Computed values

With GGA-PBEsol, we obtain for Sr2SnZrO6 in Pmm2 (at 8 GPa) a volume of 13.2 Å³/atom.
With GGA-PBE, we obtain for yttrium monoaluminate in No. 8 a volume of 12.9 Å³/atom. Measurements on YAlO3 (P63/mmc) find a volume of 12.34 Å³/atom (diffraction).
With GGA-PBEsol, we obtain for PbFe2SnO6 in No. 146 (-1.6% uniaxial strain along [0001]) a volume of 11.7 Å³/atom.
Calculations on YGaAl2N4 in No. 12 with GGA-PBEsol yield a volume of 10.2 Å³/atom.